DFT results

crystal	space group	method	volume [Å³/atom]	experimental value
Hf₄Ru₃Ir	I4/mmm, tetragonal	r2SCAN+rVV10	16.8	-
Cu3NiO4	Fmmm	r²SCAN	10.5	-
CsCl-type RhIn	Pm-3m, cubic	r²SCAN	16.4	volume 16.32 Å³/atom (diffraction)
PbBiPO₅	P-1, triclinic	GGA-PBEsol	15.1	-
barium metatantalate (BaTa₂O₆)	P-31m, trigonal	r²SCAN	15.7	-
Be₃ZnTe₂S₂	Cmm2, orthorhombic	B1WC	19.1	-
CsPdO₆I	P312, trigonal	MACE-MPA-0 (machine-learned potential)	18.5	-
PtRhNiAl₃	I4/mmm, tetragonal	HSE	13.1	-
TiFe₂Zn₂₀	Fd-3m, cubic	HSE	14.3	-
Np₂Se₅	P4₂/nmc, tetragonal	MACE-MPA-0 (machine-learned potential)	23.2	volume 22.57 Å³/atom (100 K, diffraction)
Cs₂AuH₅	I4mm, tetragonal	r²SCAN	23.1	-
Au₃Cu₂	I4/mmm, tetragonal	r²SCAN	15.1	-
Ni₇PdCu₄Sn₄	Pmmm, orthorhombic	HSE	13.4	-
Fe2Pd4Se3S	Cm	GGA-PBEsol	14.9	-
Lu₂AlGaC₂	Pm, monoclinic	r²SCAN	15.1	-
Sr3BeN2O	P4/mmm	MACE-MPA-0 (machine-learned potential)	17.3	-
cubic indium germanate	-	HSE	10.4	In2Ge2O7 (C2/m): volume 12.73 Å³/atom (300 K, diffraction)
Ba₂InTe₄	P2₁/m, monoclinic	PET-OMat-S (machine-learned potential)	39.5	-
FeCo₃Pt	P2₁/m, monoclinic	r²SCAN	12.1	-
BaGaF5	C2/c	GGA-PBEsol	17.6	BaGaF5 (P212121): volume 14.02 Å³/atom (diffraction)
Fe2Pd2Ni3Pt3	P1	EAM (force field)	12.8	-
MnFe3Ni8	Fmmm	GGA-PBEsol	10.7	-
RhCoCu2Al6	P3m1	PET-OMat-S (machine-learned potential)	14.8	-
Cd2SnPbPAs3	P1	BEEF-vdW	30.1	-